Computed values

formula	space group	system	experiment	theory	result
beta-InSe	P63/mmc	-2% uniaxial strain along [0001]	unstrained InSe (P63/mmc): band gap 1.34 eV (12 K, photoluminescence)	HSE06+D3	calculated lowest direct bandgap 1.119 eV
rhombohedral CsICl6	#148	-	-	HSE06+BSE	exciton binding energy (lowest direct state) 1.577 eV; energy of the lowest optically active exciton 2.250 eV; strong optical absorption onset E_onset at 10 μm⁻¹ 2.160 eV
hexagonal Li6AsBi	#187	-	-	PET-OMat-S+D3(BJ) (machine-learned potential)	modulus of rigidity (Hill average) 29.36 GPa; aggregate Young's modulus Y (VRH) 68.02 GPa; c11 85.46 GPa; c12 19.48 GPa; c13 -2.68 GPa; c33 99.81 GPa
velikite (Cu2HgSnS4)	-	at p = 4 GPa	-	PET-OMAD-S (machine-learned potential)	volume per atom 19.8 Å^3/atom